Nb3CN2 (Immm), (001) surface, 9.5 Å film by PBE -> surface energy γ 1.75 J m-2
orthorhombic ditantalum pentoxide (Ta2O5) (#65), Ta-site Ti (TiTa), 1/8 substitution by SevenNet-l3i5 (machine-learned potential) -> substitution energy E_sub 1.46 eV
Cd6TeS3Se2 (Cm), neutral Cd vacancy (site 6 of 6), 36-atom cell by HSE03 -> calculated largest energy gap near the Fermi level 1.225 eV, calculated energy of the lowest unoccupied state relative to the highest occupied state 0.000 eV, largest on-site spin moment 0.234 Bohr magnetons
monoclinic Al4GeO8 (#12), (001) slab, film thickness 15.1 Å by LDA -> electron affinity (EA) 4.77 eV
L12 FeNi3 (#221) by BLYP -> magnetic moment 1.15 μ_B/atom [measured: saturation moment per atom = 1.183 μB (magnetic induction)]
monoclinic Ru2Rh intermetallic (#15), (001) slab, film thickness 10.6 Å by PET-MAD-S 1.6 (machine-learned potential) -> surface energy γ 2.66 J m-2
trigonal zirconium titanium nitride (ZrTi2N3) (#164), (10-10) slab, film thickness 10.7 Å by PBE -> workfunction 3.99 eV
B3 beryllium monosulfide, (110) slab, film thickness 20.7 Å by r2SCAN -> surface energy γ 0.70 J m-2
orthorhombic potassium rubidium nickel oxide (KRb3Ni2O4) (#38) by PBE -> magnetic moment 0.40 μ_B/atom
orthorhombic Sn2SiGeO8 (#47) by mBJ -> me* 0.31 m_e
orthorhombic Ga2AlAsSb2 (#44), neutral Ga-site vacancy (VGa) (next to 2 As and 2 Sb), 30 atoms/cell by PBEsol -> average outward breathing displacement of the defect's nearest neighbours -0.288 angstrom, maximum host-atom displacement Δr_max 0.486 angstrom
Ti2SiGe (C2/m), neutral Ge vacancy, under +2.4% of biaxial strain in the (001) plane (on the ordered crystal's own axes), 36-atom cell by PBE -> average outward breathing displacement of the defect's nearest neighbours -0.079 angstrom, maximum host-atom displacement Δr_max 0.466 angstrom
dicopper antimonide (Cu2Sb), thin (001)-oriented layer, thickness ≈ 12 Å, As substituted for the outermost Sb by rev-vdW-DF2 -> workfunction 4.70 eV
orthorhombic palladium nickel germanide (PdNiGe2) (#31) by PBE -> wavenumber of the lowest-lying optical phonon at the Brillouin zone centre (negative if imaginary) 81.70 cm-1
WMoIrCu5 (Amm2) by MS2 -> density of states N(E) averaged over approximately EF ± 0.4 eV 0.656 states/eV per atom
AgInTe2 (I-42d), (110) surface, 4.5 Å film by PBE -> calculated electronic band gap 1.62 eV [measured: bulk AgInTe2 (I-42d): band gap = 0.96 eV]